First-principles data

Zr4S2TeSe5 in P1 by rVV10 (remark: doubtful: it relaxed to a cell whose proportions differ from the given one's by over 8%) -> bulk modulus 33 GPa
Ta3CN2 in Cm by SOGGA11 -> formation energy -1.00 eV per atom
orthorhombic ordered Si0.5Sn0.5 in Pnnm, No. 58 by DFT (r2SCAN) -> density 4.516 g/cm³, mean distance to the nearest neighbour 2.469 Å, lattice constant a 6.984 Å, lattice constant b 7.293 Å, lattice constant c 4.239 Å, mean distance from the Sn site to its first shell of neighbours 2.601 Å
YInSc2Te2 in P4mm, +0.8% biaxial strain in the (001) plane by LDA+SOC -> calculated band gap 0.00 eV
trigonal Mn2SnNi9 in P-3m1, No. 164 by DFT (PBEsol) -> volume 11.3 Å³ per atom
orthorhombic Co2MnNiB2 in Fmm2, No. 42, applied [001]–[100] shear of +2.25% by PBEsol+DMFT -> largest lasting moment of a d shell in the paramagnet 2.612 μB, largest instantaneous moment of a d shell 3.019 μB
hexagonal LaCuSn in P6_3mc, No. 186 by hybrid DFT (HSE06) (remark: doubtful) -> lowest optical phonon at the zone centre (negative if imaginary) 17.84 cm⁻¹
orthorhombic Ta2NbC3 in Amm2, No. 38 by hybrid DFT (HSE06) -> volume 11.4 Å³ per atom
BaSrZnB2O6 in Cm by DFT (r2SCAN) -> volume 12.1 Å³ per atom
monoclinic ordered In2S0.5Se0.5 in C2/m, No. 12, +2% (001) biaxial strain by vdW-DF-cx (remark: without LO-TO splitting) -> highest zone-center phonon frequency 178 cm⁻¹
hcp titanium by hybrid DFT (HSE06) -> density of states within about 0.2 eV of the Fermi level 0.551 states/eV per atom, mean Fermi velocity 4.328 10⁵ m/s
Cu2NiPbO4 in P2/m, on the lattice of Cu2NiSnO4 by hybrid DFT (HSE06) -> largest spin moment on one atom 1.726 μB
monoclinic Li2InRhO4 in P2/m, No. 10 by hybrid DFT (HSE06) -> lowest optical phonon at the zone centre (negative if imaginary) -81.74 cm⁻¹
cubic IrRhIn2 in Fm-3m, No. 225 by DFT (PBEsol) -> lowest optical phonon at the zone centre (negative if imaginary) 114.9 cm⁻¹
β-oxalic acid (C2H2O4), P = 4 GPa by r2SCAN+D3(BJ) -> lattice constant a 5.199 Å, lattice constant b 5.489 Å, lattice constant c 5.072 Å, density 2.337 g/cm³, mean distance to the nearest neighbour 1.121 Å, longest distance from O to its first shell of neighbours 1.223 Å [experimental value: C2H2O4 (P21/c): a = 5.327, b = 6.013, c = 5.446 Å (single crystal, 298 K, single-crystal X-ray diffraction, on the paper's own axes)]
Sc2InAlGa2N6 in Pm by SevenNet-l3i5 (machine-learned potential) -> formation energy -0.76 eV per atom
orthorhombic Co2ZnSi in Cmmm, No. 65 by HISS -> calculated band gap 0.00 eV
rhombohedral ordered Mg0.75Hg0.25Se0.5Te0.5 in R3m, No. 160 by rSCAN -> hole mass (harmonic mean over directions) 0.251 m_e
hexagonal NbIrZn in P-6m2, No. 187 by DFT (PBEsol) (remark: without LO-TO splitting) -> highest zone-center phonon frequency 259 cm⁻¹
Y2CoRu3P4 in C222 by DFT (PBEsol) -> formation energy -1.09 eV per atom
tetragonal Ga2PN in P4/mmm, No. 123, -2.4% (001) biaxial strain by hybrid DFT (HSE06) (remark: without LO-TO splitting) -> highest zone-center phonon frequency 400 cm⁻¹
TaAs2 in P4/nmm by PET-OMAD-S (machine-learned potential) -> elastic constant C44 64.64 GPa, Poisson's ratio (Hill average) 0.363
B11 TiAg in P4/nmm, No. 129 by DFT (r2SCAN) -> lattice constant a 2.898 Å, lattice constant c 8.157 Å, density 7.548 g/cm³, mean distance to the nearest neighbour 2.843 Å [experimental value: a = 4.11 Å (tP4)]
tetragonal ordered ZnS0.25Se0.5Te0.25 in I-42m, No. 121, uniaxially strained by -3% along [001], zero transverse strain by hybrid DFT (HSE06) -> calculated band gap 2.41 eV
NbAuLi in Cmme by rMS-RPBEl -> density of states within about 0.2 eV of the Fermi level 0.468 states/eV per atom
orthorhombic WPt2Cu in Pmmm, No. 47 by DFT (PBEsol) -> density of states within about 0.2 eV of the Fermi level 0.642 states/eV per atom, mean Fermi velocity 4.968 10⁵ m/s, shear modulus (Hill average) 118.5 GPa, Young's modulus (Hill average) 311.2 GPa, Drude plasma energy (mean over directions) 6.121 eV, resistivity times mean free path, ρλ (mean over directions) 8.002 10⁻¹⁶ Ω m²
hexagonal VCrIr3Co3 in P-6m2, No. 187 by mBEEF (remark: doubtful) -> formation energy -0.23 eV per atom
Fe2Al3Ga in C2 by DFT (PBEsol) -> calculated smallest direct gap 0.639 eV
CaZn3SeTe3 in R3m by DFT (r2SCAN) -> volume 30.3 Å³ per atom
orthorhombic YZn2GaAl in Imm2, No. 44 by DFT (r2SCAN) -> formation energy -0.50 eV per atom
rhombohedral ordered In0.5Ga0.5P0.75Sb0.25 in R3m, No. 160 by DFT (PBEsol) -> bulk modulus 65 GPa
orthorhombic In7N3As3Sb in Imm2, No. 44, uniaxial [001] strain of -2.4% by PET-OMAD-S (machine-learned potential) (remark: without LO-TO splitting) -> highest zone-center phonon frequency 490 cm⁻¹